With DFT (PBE), we obtain for PdSe2 (space group Pa-3) (-0.5% biaxial strain in the (111) plane) a computed energy gap of 0.00 eV. Experimentally, unstrained PdSe2 (layered pentagonal, Pbca) has a band gap of 0.5 eV (optical transmission and reflection).
Calculations on ScInAlN3 (space group P3m1) with SCAN yield a computed energy gap of 2.18 eV.
With GLLB-SC, we obtain for silicon carbide (space group P-6m2) a computed energy gap of 1.38 eV. In the lab, SiC (6H, P63mc) shows a band gap of 3.0 eV (300 K).
With HSE06@PBE, we obtain for ReW2NbS8 (space group Pmm2) (+0.8% [001] uniaxial strain) a computed energy gap of 1.10 eV.
With HSEsol, we obtain for cubic perovskite lead hafnate a computed energy gap of 3.42 eV. Experiment gives PbHfO3 (perovskite, Pbam) a band gap of 3.4 eV (optical measurement).
Calculations on aluminum nitride (at 10 gigapascals) with GW (G₀W₀@PBE) yield a computed energy gap of 6.23 eV. Measurements on AlN (hexagonal, P63mc) at ambient pressure find a band gap of 6.28 eV (0 K).
With DFT (PBE), we obtain for AlCoO3 (space group R-3) (at 6 gigapascals) a computed energy gap of 1.38 eV.
Calculations on MoReO6 (space group P4mm) (at the lattice parameters of WMoO6) with DFT (PBEsol) yield a computed energy gap of 0.00 eV.
Calculations on phosphorus trichloride (space group R-3) (at 1 gigapascals) with r²SCAN+D3(BJ) yield a computed energy gap of 3.84 eV.
With SCAN, we obtain for ScYbSi2 (space group Amm2) (-0.75% equibiaxial strain in (100)) (remark: 4f levels left out) a computed energy gap of 0.00 eV.
Calculations on NiPtGe2 (space group Pmc21) (+1% [001] uniaxial strain) with DFT (PBEsol) yield a computed energy gap of 0.00 eV.
With HSE06@PBE, we obtain for Na4H3F (space group Pm-3m) (-1% [110] uniaxial strain) a computed energy gap of 4.95 eV.
With DFT (PBE), we obtain for AlNiIrCu (space group R3m) a computed energy gap of 0.00 eV.
With DFT (LDA), we obtain for NiY6I10 (space group P-1) (+0.75% [001] uniaxial strain) a computed energy gap of 0.31 eV.
With PBE+rVV10L, we obtain for ZrAl2PbO6 (space group I-42m) (at 10 gigapascals) a computed energy gap of 1.72 eV.
Calculations on GeTa2C2Sn (space group P3m1) (+0.5% biaxial strain in the (0001) plane) with DFT (LDA) yield a computed energy gap of 0.00 eV.
With HSE06@PBE, we obtain for CO2 (space group P6222) a computed energy gap of 8.64 eV.
Calculations on RuPd (space group R-3m) with DFT (LDA) yield a computed energy gap of 0.00 eV.
Calculations on Ba2S3 (space group I41md) (+3% uniaxial strain along [001]) with GLLB-SC yield a computed energy gap of 3.13 eV.
With hybrid DFT (HSE06), we obtain for ordered Mg0.5Cd0.5S0.5Se0.5 (space group Pmm2) (-2% equibiaxial strain in (001)) a computed energy gap of 2.68 eV.
Calculations on cubic BaSnO3 (space group Pm-3m) with PBE0@PBE yield a computed energy gap of 2.70 eV. When it is measured, the band gap is 3.2 eV (perovskite).
Calculations on PdHfSi (space group Pnma) (at 15 gigapascals) with PBE0+D3(BJ)-ATM yield a computed energy gap of 0.00 eV.
With HSE06@PBE, we obtain for LuY2LaO6 (space group Pm) (+6.75% shear, axes [001] and [010]) a computed energy gap of 5.79 eV.
With DFT (LDA), we obtain for NbSbBr (space group P-6m2) (+0.5% equibiaxial strain in (0001)) a computed energy gap of 0.00 eV.
Calculations on SnSSe (space group C2/m) with hybrid DFT (HSE06) yield a computed energy gap of 1.39 eV. In the lab, SnSSe (alloy, P-3m1) shows a band gap of 1.59 eV (nanostructure, diffuse reflectance).
With DFT (r2SCAN), we obtain for SnHfSi2O8 (space group I-4m2) (+1.5% shear, axes [100] and [001]) a computed energy gap of 3.31 eV.
Calculations on AgAuPt2 (space group P2/m) (+1.5% (001) biaxial strain, out-of-plane dimension fixed) with DFT (PBE) yield a computed energy gap of 0.00 eV.
Calculations on ordered Na0.5Li0.5Ta0.5Nb0.5O3 (space group R3) with HSE06@PBE yield a computed energy gap of 6.19 eV.
Calculations on ordered Mg0.5Zn0.5O (space group Pmn21) (uniaxially strained by +3% along [010], zero transverse strain) with DFT (PBE) yield a computed energy gap of 1.68 eV. When Mg0.5Zn0.5O (alloy) is measured, the band gap is 4.5 eV (film, metastable solid solution).
With DFT (LDA), we obtain for Pb3SSe2 (space group I4/mmm) (remark: doubtful: the gap is so narrow that the bands may be crossed or inverted) a computed energy gap of 0.09 eV.
Calculations on Sn2CuPt (space group P-3m1) (+1.6% equibiaxial strain in (0001)) with DFT (PBEsol) yield a computed energy gap of 0.00 eV.
Calculations on ZrSi3O8 (space group P-4m2) with PBE0@PBE yield a computed energy gap of 7.14 eV.